Experiment gives InP (P63mc) a band gap of 1.42 eV (nanostructure, 300 K, photoluminescence). wurtzite InP (P63mc) was studied in SCAN, where its calculated minimum direct energy gap equals 1.045 eV.
Within PW91, tetragonal Bi2 O6 Sc1 Ti1 (I4/m, No. 87) (remark: doubtful: it includes the strain energy of another functional's geometry) is found to have an enthalpy of formation of -2.24 eV/atom.